First-principles data

compound & space group & experimental value & functional & remark & energy of formation [eV/atom] \\
\hline
FeZn5Cd & Ama2 & - & SevenNet-l3i5 (machine-learned potential) & - & 0.0 \\
HfZrSi2As2 & P4mm & - & RPA@r²SCAN & - & -0.7 \\
AlCu$_5$Ni$_2$ & C2/m & - & r²SCAN & doubtful: it includes the strain energy of another functional's geometry & -0.1 \\
FePt & Pm-3m & FePt (P4/mmm): formation enthalpy -46 kJ/mol (high-temperature direct synthesis calorimetry) & LDA & not the ground state; doubtful: it includes the strain energy of another functional's geometry & 0.1 \\
SrZn7O8 & P3m1 & - & vdW-DF-cx & doubtful: it includes the strain energy of another functional's geometry & -1.7 \\
SrInCuS2Se & Cmcm & - & GGA-PBEsol & - & -1.0 \\
tetragonal F$_4$LiLu & - & - & r²SCAN & - & -4.0 \\
Pt3RuNi4 & Pmm2 & - & r²SCAN & doubtful & 0.0 \\
InLuS$_3$ & Cmc2$_1$ & - & LDA & - & -1.4 \\
Cl$_4$Rb$_2$S & I4/mmm & - & HSE & - & -1.2 \\
Bi$_5$InSr$_2$ & Cmmm & - & r²SCAN+SOC & - & -0.5 \\
AsBa$_4$S$_3$ & Pm$\bar{3}$m & - & GGA-PBEsol & - & -1.8 \\
LaO$_6$SbSn & P$\bar{3}$1m & - & HSE & - & -2.2 \\
RuTi$_3$ & Pm$\bar{3}$n & - & HSE & doubtful: it includes the strain energy of another functional's geometry & -0.3 \\
Mg$_4$O$_8$PbSi & P3m1 & - & rMS-RPBEl & - & -2.1 \\
NaYSn2O6 & P4/mmm & - & GGA-PBEsol & - & -2.1 \\